Computed values

In experiments on unstrained GaSe (R3m), the band gap is 2.0 eV. 3R-gallium selenide (+1% biaxial strain parallel to (0001)) was studied in r2SCAN+D4, where its computed minimum direct band gap equals 0.982 eV. Within DFT (LDA), TiSi5N8 in I-4 (at 6 GPa) (remark: doubtful) is found to have a harmonic mean of the directional hole effective masses of 1.542 m_e. Within WC, RuPt in P4/mmm (-0.8% biaxial strain parallel to (001)) is found to have an atomic volume of 14.1 A^3/atom. A two-dimensional structure of aluminum chloride (biaxial in-plane strain ε = +3%) was studied in DFT-PBE (remark: without LO-TO splitting), where its highest optical phonon frequency at Γ equals 454 1/cm. SnTiSe4 in I-4 was studied in GLLB-SC, where its computed bandgap energy equals 1.29 eV. Within PBE+SOC, AgHgI2 in P3m1 is found to have a density of states within about 0.2 eV of the Fermi energy of 0.925 states/eV per atom and an average band velocity magnitude at EF of 1.616 10⁵ m/s. HfZrTi2S8 in Pmm2 was studied in MACE-MPA-0 (machine-learned potential) (remark: without LO-TO splitting), where its highest optical phonon frequency at Γ equals 307 1/cm. Mg3ZnO4 in Cmmm was studied in DFT-r2SCAN (remark: doubtful: it includes the strain energy of another functional's geometry), where its formation energy from the elements equals -2.67 eV atom⁻¹. Experiment gives Sr2CaMoO6 (P21/c) a volume of 13.79 Å³/atom (diffraction). Within DFT-PBEsol, Sr2CaMoO6 in Fm-3m is found to have an atomic volume of 13.9 A^3/atom. Within DFT (LDA), AuAlBr4 in R-3m is found to have a density of states within about 0.2 eV of the Fermi energy of 0.655 states/eV per atom. In the lab, unstrained CdSbS2Br (C2/m) shows a volume of 24.56 Å³/atom (293 K, diffraction). CdSbS2Br in C2/m (uniaxial strain ε = +3% along [100]) was studied in DFT-r2SCAN, where its atomic volume equals 25.7 A^3/atom. Within DFT-PBEsol, LiMnSeTe in Cm (+1.5% uniaxial strain along [100]) is found to have a distance from selenium to the furthest atom in its first coordination sphere of 2.523 angstrom and a mean ε_trans of -0.560 %. Within PBE+U, SrAgMnF6 in C2/c is found to have a magnetic moment per atom of 0.44 μ_B/atom. Within DFT-PBE, TiNbAlC in P-3m1 is found to have an atomic volume of 14.4 A^3/atom. Within PET-OMat-S (machine-learned potential), ruthenium(III) oxide in R-3c is found to have a G_Hill of 54.23 GPa, a polycrystalline Young's modulus (Hill) of 150.3 GPa, a single-crystal elastic constant C11 of 276.4 GPa, a single-crystal elastic constant C12 of 220.8 GPa, a single-crystal elastic constant C13 of 193.7 GPa and a single-crystal elastic constant C33 of 227.6 GPa. Within DFT-PBE, lanthanum lutetium oxide in P3m1 (remark: doubtful) is found to have an electron effective mass m* of 1.22 m_e. When CsAu (Pm-3m) is measured, the optical gap is 2.6 eV (optical absorption). B2 cesium auride was studied in GLLB-SC, where its computed bandgap energy equals 3.03 eV. Measurements on GeS (Pnma) find a band gap of 1.6 eV. germanium monosulfide in Fm-3m was studied in HSE03, where its computed bandgap energy equals 0.27 eV. KSrNb2O6 in P4/mmm was studied in RPBE, where its density of states within about 0.2 eV of the Fermi energy equals 0.181 states/eV per atom. In2B2N3As in P-6m2 was studied in DFT-r2SCAN, where its density of states within about 0.2 eV of the Fermi energy equals 0.275 states/eV per atom. Within DFT-PBEsol, B2 ZrCu (remark: without LO-TO splitting) is found to have a highest optical phonon frequency at Γ of 160 1/cm. Nb4Zn3Al6Si3 in Pmm2 was studied in DFT (LDA), where its density of states within about 0.4 eV of the Fermi energy equals 0.277 states/eV per atom. Within PBE+D3(BJ), Mo4Se4TeS3 in Cm (+1% uniaxial strain along [100]) is found to have an atomic volume of 19.6 A^3/atom. Within DFT-PBE, Fe2CoNi in P2/m ((100) in-plane biaxial strain of -2.4%, no out-of-plane cell relaxation) is found to have a density of states within about 0.2 eV of the Fermi energy of 0.951 states/eV per atom, a spin polarization P close to the Fermi level of -64.71 %, a largest single-site spin moment (m_max) of 2.553 μ_B, a strain energy Es of 21.35 meV per atom and a mean in-plane stress σ∥ (positive = tensile) of -12.84 GPa.